Hf₃Pt in Pm3̄n, #223 by r²SCAN → density 15.68 g/cm³, average nearest-neighbour interatomic distance 2.764 Å, lattice parameter a 5.369 Å, average Hf-site bond length (14 nearest neighbors) 3.120 Å
Cd₃Y₃RhCuZn in P6̄2c, #190 by r²SCAN → density 7.316 g/cm³, average nearest-neighbour interatomic distance 2.829 Å, lattice parameter a 7.481 Å, c-axis lattice parameter 7.828 Å, average Cd-site bond length (12 nearest neighbors) 3.104 Å
SrMg2F6 in C2/m by r²SCAN → density 3.297 g/cm³, average nearest-neighbour interatomic distance 2.006 Å, lattice parameter a 9.888 Å, lattice parameter b 3.911 Å, c-axis lattice parameter 7.324 Å, lattice parameter β (conventional cell) 117.1 deg
Al₇P₄As₃ in R3m, #160 by r²SCAN → density 2.969 g/cm³, average nearest-neighbour interatomic distance 2.393 Å, lattice parameter a 3.930 Å, c-axis lattice parameter 67.42 Å, average Al-site bond length (4 nearest neighbors) 2.408 Å
RuNi₃SiGe in P6̄m2, #187 by r²SCAN → density 8.758 g/cm³, average nearest-neighbour interatomic distance 2.359 Å, lattice parameter a 4.057 Å, c-axis lattice parameter 5.025 Å, average Ru-site bond length (11 nearest neighbors) 2.561 Å
TiCoGeSi in Pmn21 by r²SCAN → density 6.434 g/cm³, average nearest-neighbour interatomic distance 2.399 Å, lattice parameter a 3.786 Å, lattice parameter b 5.705 Å, c-axis lattice parameter 4.959 Å, average Co-site bond length (11 nearest neighbors) 2.646 Å
MgTa5O12 in C2 by r²SCAN → density 7.856 g/cm³, average nearest-neighbour interatomic distance 1.911 Å, lattice parameter a 10.67 Å, lattice parameter b 7.640 Å, c-axis lattice parameter 6.233 Å, lattice parameter β (conventional cell) 111.1 deg
Sc3In in Pm-3m by GGA-PBEsol → density 4.666 g/cm³, average nearest-neighbour interatomic distance 3.155 Å, lattice parameter a 4.462 Å, average In-site bond length (12 nearest neighbors) 3.155 Å; vs experiment: a = 4.46 Å; Sc3In (hexagonal, P63/mmc): density 4.38 g/cm³
Al4SeS3 in Cm by rev-vdW-DF2 → density 2.586 g/cm³, average nearest-neighbour interatomic distance 2.345 Å, lattice parameter a 16.08 Å, lattice parameter b 3.630 Å, c-axis lattice parameter 6.282 Å, lattice parameter β (conventional cell) 97.41 deg
AlNb₂Mo in Fm3̄m, #225 by r²SCAN → density 7.644 g/cm³, average nearest-neighbour interatomic distance 2.793 Å, lattice parameter a 6.450 Å, closest interatomic contact involving molybdenum 2.793 Å
CaPt₄O₈ in R3̄m, #166 by r²SCAN → density 8.292 g/cm³, average nearest-neighbour interatomic distance 2.089 Å, lattice parameter a 6.372 Å, c-axis lattice parameter 16.21 Å, average Pt-site bond length (6 nearest neighbors) 2.090 Å
La₆GdSe₈ in Fm3̄m, #225, ε_biax = -2.4% in the (001) plane by GGA-PBEsol → density 6.536 g/cm³, average nearest-neighbour interatomic distance 2.917 Å, shortest center-to-vertex distance in the La coordination polyhedron 2.924 Å, distance from La to its farthest first-shell neighbor 3.013 Å, lattice strain Δd/d_0 of the (001) planes 0.554 %
L12 Pt₃Ge by r²SCAN → density 17.95 g/cm³, average nearest-neighbour interatomic distance 2.781 Å, lattice parameter a 3.933 Å, average Pt-site bond length (12 nearest neighbors) 2.781 Å
ScAlTe₃ in Cmc2₁, #36 by r²SCAN+D3(BJ) → density 4.821 g/cm³, average nearest-neighbour interatomic distance 2.660 Å, lattice parameter a 4.145 Å, lattice parameter b 21.94 Å, c-axis lattice parameter 6.888 Å, average Al-site bond length (4 nearest neighbors) 2.623 Å
YPd₄Cu₂Al in R3̄m, #166 by r²SCAN → density 9.021 g/cm³, average nearest-neighbour interatomic distance 2.571 Å, lattice parameter a 4.368 Å, c-axis lattice parameter 22.35 Å, average Al-site bond length (8 nearest neighbors) 2.590 Å
Ti₂Al₂C₃ in C2/m, #12 by r²SCAN → density 3.890 g/cm³, average nearest-neighbour interatomic distance 2.032 Å, lattice parameter a 10.26 Å, lattice parameter b 3.092 Å, c-axis lattice parameter 5.175 Å, lattice parameter β (conventional cell) 104.9 deg